Computed values

Task: estimate the SevenNet-l3i5 (machine-learned potential) result for tetragonal BiSbTl2 (No. 115).
Answer: E_f 0.16 eV atom⁻¹

Q: What does GGA-PBEsol give for a 2D sheet of BN (+2.4% biaxial strain in its plane)?
A: The electron affinity is 1.52 eV.

Task: estimate the r²SCAN result for hexagonal GaP (No. 186) (on the lattice of GaAs).
Answer: calculated direct gap Eg,dir 1.377 eV
Experiment gives GaP (P63mc) a band gap of 2.19 eV (nanostructure, film, 10 K, photoluminescence excitation).

Q: What does GW (G₀W₀@PBEsol) give for 1T-Se2Sn (-1.5% uniaxial strain along [1-100])?
A: The calculated direct gap Eg,dir is 1.427 eV.
Experiment gives unstrained Se2Sn (CdI2 type (C6), P-3m1) a smallest direct gap of 1.62 eV (direct transition, optical absorption).

Q: What does PET-MAD-S 1.6 (machine-learned potential) give for rhombohedral C3N4Ti7 (No. 160) (+1.5% biaxial strain in the (11-20) plane, other dimensions held)?
A: The strain energy Es is 8.457 meV per atom and the half-trace of the in-plane stress tensor (compression negative) is 8.885 GPa.

Q: What does LDA give for Sn3GeO4 (P21) (-3% biaxial strain in the (010) plane)?
A: The atomic volume is 16.0 Å³/atom.

Q: What does HSE06@PBE give for tetragonal AsGa4P3 (No. 115) (-2.4% biaxial strain in the (001) plane)?
A: The calculated direct gap Eg,dir is 2.196 eV.

Task: estimate the GGA-PBE result for Ga3AlP3As (Cm) (+0.8% biaxial strain in the (001) plane).
Answer: unit-cell edge length a 7.930 Å, lattice constant b 7.931 Å, length of lattice vector c 6.798 Å, volumetric mass density 3.863 g cm⁻³, mean NN distance 2.400 Å and shortest bond length from Al to its first coordination sphere 2.384 Å

Q: What does rSCAN give for a 2D sheet of HfSSe?
A: The calculated direct gap Eg,dir is 1.952 eV.

Task: estimate the GFN1-xTB (tight binding) result for monoclinic GeSi (No. 6) (-0.8% uniaxial strain along [010]).
Answer: strain energy Es 0.529 meV per atom and uniaxial stress (tension positive) -0.917 GPa

Q: What does optB88-vdW give for Pt (remark: doubtful)?
A: The DOS within ~0.2 eV of EF is 1.901 states/eV per atom.

Q: What does PET-MAD-S 1.6+D3(BJ) (machine-learned potential) give for orthorhombic BiLiO6W (No. 74)?
A: The atomic volume is 15.7 Å³/atom.

Task: estimate the HSE06 result for tetragonal HfO4Zr (No. 109).
Answer: calculated direct gap Eg,dir 5.476 eV

Q: What does MACE-MPA-0 (machine-learned potential) give for hexagonal PSc (No. 194)?
A: The E_f is -1.27 eV atom⁻¹.
In the lab, PSc (Fm-3m) shows a formation enthalpy of -343 kJ/mol (298 K, Knudsen effusion at 1767-2209 K).

Q: What does r²SCAN give for trigonal Cd3Hg3S5Se (No. 156)?
A: The hole conductivity effective mass (directional harmonic mean) is 0.157 m0.

Q: What does GW (G₀W₀@PBE) give for wurtzite CdS (P63mc) (+1.6% biaxial strain in the (0001) plane)?
A: The calculated direct gap Eg,dir is 1.822 eV.
When unstrained CdS (P63mc) is measured, the band gap is 2.4 eV (295 K).

Task: estimate the GGA-PBE result for Cu3CSe (Pmmm) (+1.5% uniaxial strain along [100]).
Answer: longest Cu–neighbour distance in the first coordination sphere 2.001 Å and ⟨ε⊥⟩ -0.406 %

Q: What does GGA-PBEsol give for monoclinic C2N2S2Sr (No. 15)?
A: The calculated band gap Eg is 3.69 eV.

Q: What does LDA give for a sheet of SnO?
A: The VBM depth below vacuum is 5.76 eV.

Q: What does GGA-PBEsol give for tetragonal IMgS2Sc (No. 119) (+1.5% biaxial strain in the (001) plane)?
A: The atomic volume is 26.6 Å³/atom.

Task: estimate the GGA-PBE result for orthorhombic AsBrCuGa (No. 24).
Answer: unit-cell edge length a 5.847 Å, lattice constant b 5.970 Å, length of lattice vector c 11.41 Å, volumetric mass density 4.803 g cm⁻³, mean NN distance 2.447 Å and shortest bond length from Cu to its first coordination sphere 2.353 Å

Q: What does GGA-PBEsol give for D022 TiAl3 (I4/mmm) (+1.5% biaxial strain in the (001) plane)?
A: The perpendicular strain ε⊥ along the (001) normal is -0.631 %.

Q: What does GGA-PBEsol give for trigonal Al6N5P (No. 156) (+1% biaxial strain in the (0001) plane)?
A: The unit-cell edge length a is 3.236 Å, the length of lattice vector c is 15.75 Å, the volumetric mass density is 3.056 g cm⁻³, the mean NN distance is 1.934 Å, the shortest bond length from Al to its first coordination sphere is 1.904 Å and the longest Al–neighbour distance in the first coordination sphere is 1.943 Å.

Q: What does r²SCAN give for trigonal GeSi2Sn (No. 156)?
A: The DOS within ~0.2 eV of EF is 0.191 states/eV per atom.